Computed values

IrScTe₆ [R3̄, no. 148] was studied in r²SCAN, where its volume equals 31.1 Å³ per atom.
Within GGA-PBEsol, NbVB4 [Immm] is found to have a volume of 8.4 Å³ per atom.
Within r²SCAN, ScBO₃ (scandium borate) [C2/c, no. 15] is found to have a volume of 9.5 Å³ per atom. As measured, ScBO3 (R-3c) has a volume of 9.93 Å³/atom (diffraction).
Within HSE, InGeTe₃ [R3̄, no. 148] is found to have a volume of 34.3 Å³ per atom.
GeAsP [Pmc2₁, no. 26] was studied in r2SCAN+rVV10, where its volume equals 23.7 Å³ per atom.
SnHgSr [P6₃mc, no. 186] was studied in r²SCAN, where its volume equals 29.2 Å³ per atom.
Within GGA-PBEsol, BiPtBa [P6̄m2, no. 187] is found to have a volume of 30.2 Å³ per atom.
Within r2SCAN+rVV10, LiKSe₃ [Cmc2₁, no. 36] is found to have a volume of 25.4 Å³ per atom.
Within r²SCAN, Th₅Cu₂As₂O₈ [I4/mmm, no. 139] is found to have a volume of 15.6 Å³ per atom.
LaSbS3 [Pna21] was studied in r²SCAN, where its volume equals 25.6 Å³ per atom.
Within r2SCAN+rVV10, ordered Rb₀.₅Na₀.₅F [P4/nmm, no. 129] is found to have a volume of 17.5 Å³ per atom.
Th₂La₃ [R3̄m, no. 166] was studied in r2SCAN+rVV10, where its volume equals 33.5 Å³ per atom.
KCu2S2 [Imm2] was studied in r²SCAN, where its volume equals 24.9 Å³ per atom.
Within GGA-PBEsol, Ag₂RuSc₂ [I4/mmm, no. 139] is found to have a volume of 17.2 Å³ per atom.
CoNaCs₂F₆ [Fm3̄m, no. 225] (NSP calculation) was studied in r2SCAN+rVV10, where its volume equals 15.5 Å³ per atom.
In₇Pt₂Y [I4/mmm, no. 139] was studied in r²SCAN, where its volume equals 22.9 Å³ per atom.